{"formula": "monoclinic AuInPd₄", "sg": "C2/m", "xc": "hybrid DFT (HSE06)", "lowest zone-center optical phonon frequency (negative if imaginary) [cm⁻¹]": 94.93}
{"formula": "orthorhombic Mg₄SSe₂Te", "sg": "Pmm2", "xc": "DFT (r2SCAN)", "lowest zone-center optical phonon frequency (negative if imaginary) [cm⁻¹]": 53.36}
{"formula": "orthorhombic GaRe₅", "sg": "Cmmm", "case": "biaxial ε∥ = +1.5%, (100) plane", "xc": "DFT (r2SCAN)", "lowest zone-center optical phonon frequency (negative if imaginary) [cm⁻¹]": 56.93}
{"formula": "orthorhombic AsGa₃InP₃", "sg": "Amm2", "case": "+0.5% [001] uniaxial strain", "xc": "GFN1-xTB (tight binding)", "lowest zone-center optical phonon frequency (negative if imaginary) [cm⁻¹]": 49.29}
{"formula": "rhombohedral InPbSb₂", "sg": "R-3m", "xc": "AM05", "lowest zone-center optical phonon frequency (negative if imaginary) [cm⁻¹]": 69.16}
{"formula": "WMo2STe3Se2", "sg": "Cm", "case": "-3% biaxial strain in the (001) plane", "xc": "r²SCAN+rVV10", "lowest zone-center optical phonon frequency (negative if imaginary) [cm⁻¹]": 87.74}
{"formula": "trigonal CsF₆GeLi", "sg": "P312", "xc": "DFT-PBEsol", "lowest zone-center optical phonon frequency (negative if imaginary) [cm⁻¹]": 49.79, "one-third of the trace of the high-frequency dielectric tensor": 2.009, "orientationally averaged refractive index in the long-wavelength limit": 1.417, "birefringence (ne − no)": 0.012}
{"formula": "trigonal Fe₇Mn₂", "sg": "P-31m", "xc": "PET-OMat-S (machine-learned potential)", "remark": "not the ground state", "lowest zone-center optical phonon frequency (negative if imaginary) [cm⁻¹]": 115.3}
{"formula": "CaS3", "sg": "Aea2", "xc": "DFT (r2SCAN)", "lowest zone-center optical phonon frequency (negative if imaginary) [cm⁻¹]": -47.49}
{"formula": "KMgCuSe2", "sg": "P2/c", "case": "at 2 GPa", "xc": "DFT-PBEsol", "lowest zone-center optical phonon frequency (negative if imaginary) [cm⁻¹]": -56.04, "one-third of the trace of the high-frequency dielectric tensor": 5.546, "orientationally averaged refractive index in the long-wavelength limit": 2.355}
{"formula": "CaO2", "sg": "C2/c", "case": "-3% biaxial strain in the (001) plane", "xc": "DFT (r2SCAN)", "lowest zone-center optical phonon frequency (negative if imaginary) [cm⁻¹]": 177.3, "directionally averaged lattice thermal conductivity κL at 300 K [W/m-K]": 17.93, "orientation-averaged phonon thermal conductivity at 300 K for isotopically pure material [W/m-K]": 18.22}
{"formula": "cubic Cu₇Si", "sg": "Fm-3m", "xc": "vdW-DF-cx", "lowest zone-center optical phonon frequency (negative if imaginary) [cm⁻¹]": 89.84}
{"formula": "orthorhombic Ag₁₀AuPt", "sg": "Fmmm", "xc": "DFT-PBEsol", "lowest zone-center optical phonon frequency (negative if imaginary) [cm⁻¹]": 47.36}
{"formula": "rhombohedral Se₃Ti₂", "sg": "R-3c", "case": "biaxial ε∥ = +1%, (0001) plane", "xc": "GFN1-xTB (tight binding)", "lowest zone-center optical phonon frequency (negative if imaginary) [cm⁻¹]": 94.30}
{"formula": "D022 Al₃Ta", "sg": "I4/mmm", "case": "under +1.5% shear between [100] and [001]", "xc": "PET-OMAD-S (machine-learned potential)", "lowest zone-center optical phonon frequency (negative if imaginary) [cm⁻¹]": 169.2}
{"formula": "orthorhombic LaNaSSe₂Sr", "sg": "Cmcm", "xc": "hybrid DFT (HSE06)", "lowest zone-center optical phonon frequency (negative if imaginary) [cm⁻¹]": 30.15}
{"formula": "rhombohedral NbS₂", "sg": "R-3m", "case": "1 GPa", "xc": "BEEF-vdW", "lowest zone-center optical phonon frequency (negative if imaginary) [cm⁻¹]": 209.7}
{"formula": "MnZrF6", "sg": "Fm-3m", "case": "on the lattice of MnTiF6", "xc": "PET-OMat-S (machine-learned potential)", "lowest zone-center optical phonon frequency (negative if imaginary) [cm⁻¹]": -113.9}
{"formula": "cubic AuNa₃O", "sg": "Pm-3m", "case": "biaxial ε∥ = +3%, (001) plane", "xc": "DFT-PBEsol", "lowest zone-center optical phonon frequency (negative if imaginary) [cm⁻¹]": 71.87}
{"formula": "L12 Fe₃Ga", "sg": "Pm-3m", "case": "biaxial ε∥ = +2%, (001) plane", "xc": "hybrid DFT (HSE06)", "lowest zone-center optical phonon frequency (negative if imaginary) [cm⁻¹]": 189.5}
{"formula": "cubic CHf₃N₃Zr", "sg": "Pm-3m", "case": "+1.6% equibiaxial strain in (110), other strain components zero", "xc": "DFT-PBEsol", "lowest zone-center optical phonon frequency (negative if imaginary) [cm⁻¹]": 143.5}
{"formula": "monoclinic C₃Ge₂", "sg": "C2/m", "xc": "DFT-PBEsol", "lowest zone-center optical phonon frequency (negative if imaginary) [cm⁻¹]": 33.47}
{"formula": "Ba3SSe2", "sg": "P-3m1", "xc": "DFT (r2SCAN)", "lowest zone-center optical phonon frequency (negative if imaginary) [cm⁻¹]": 60.84, "directionally averaged lattice thermal conductivity κL at 300 K [W/m-K]": 4.758, "phonon thermal conductivity κph in the plane normal to c at 300 K [W/m-K]": 4.707, "c-axis component of the lattice thermal conductivity tensor at 300 K [W/m-K]": 4.861, "orientation-averaged phonon thermal conductivity at 300 K for isotopically pure material [W/m-K]": 4.815}
{"formula": "rhombohedral BrCa₄IN₂", "sg": "R-3m", "xc": "PET-MAD-S 1.6 (machine-learned potential)", "lowest zone-center optical phonon frequency (negative if imaginary) [cm⁻¹]": 57.47}
{"formula": "rhombohedral CaMnO₆Si₂", "sg": "R-3", "case": "-3% strain along the [11-20] axis, no transverse cell relaxation", "xc": "DFT (r2SCAN)", "lowest zone-center optical phonon frequency (negative if imaginary) [cm⁻¹]": 127.7}
{"formula": "tetragonal FePdZr₄", "sg": "P4/mmm", "xc": "SevenNet-l3i5 (machine-learned potential)", "lowest zone-center optical phonon frequency (negative if imaginary) [cm⁻¹]": 52.46}
{"formula": "cubic Ba₂NbO₆Rh", "sg": "Fm-3m", "xc": "DFT (r2SCAN)", "lowest zone-center optical phonon frequency (negative if imaginary) [cm⁻¹]": 124.6, "directionally averaged lattice thermal conductivity κL at 300 K [W/m-K]": 10.43, "orientation-averaged phonon thermal conductivity at 300 K for isotopically pure material [W/m-K]": 10.47}
{"formula": "rhombohedral As₃In₇P₂Sb₂", "sg": "R3m", "xc": "PET-OMAD-S+D3(BJ) (machine-learned potential)", "lowest zone-center optical phonon frequency (negative if imaginary) [cm⁻¹]": 20.85, "directionally averaged lattice thermal conductivity κL at 300 K [W/m-K]": 4.973, "phonon thermal conductivity κph in the plane normal to c at 300 K [W/m-K]": 5.503, "c-axis component of the lattice thermal conductivity tensor at 300 K [W/m-K]": 3.912, "orientation-averaged phonon thermal conductivity at 300 K for isotopically pure material [W/m-K]": 4.980}
{"formula": "tetragonal PbSe₂Sn", "sg": "P4/mmm", "case": "+1.6% equibiaxial strain in (001), other strain components zero", "xc": "DFT (LDA)", "lowest zone-center optical phonon frequency (negative if imaginary) [cm⁻¹]": -48.77}
{"formula": "3R-AlCuO₂", "case": "+0.8% [11-20] uniaxial strain", "xc": "DFT-PBEsol", "lowest zone-center optical phonon frequency (negative if imaginary) [cm⁻¹]": 154.5, "one-third of the trace of the high-frequency dielectric tensor": 5.715, "orientationally averaged refractive index in the long-wavelength limit": 2.391, "observed": "unstrained AlCuO2 (R-3m): electronic permittivity 5.1 (single crystal, in the basal plane, fit to refractive-index dispersion from interference fringes)"}
{"formula": "MnCo4Cd2In", "sg": "Pmmm", "case": "on the lattice of MnCo4Al2In", "xc": "DFT (r2SCAN)", "remark": "doubtful", "lowest zone-center optical phonon frequency (negative if imaginary) [cm⁻¹]": 67.15}
{"formula": "WMoS3Se", "sg": "P3m1", "case": "+3.6% uniaxial strain along [0001]", "xc": "rev-vdW-DF2", "lowest zone-center optical phonon frequency (negative if imaginary) [cm⁻¹]": 20.98}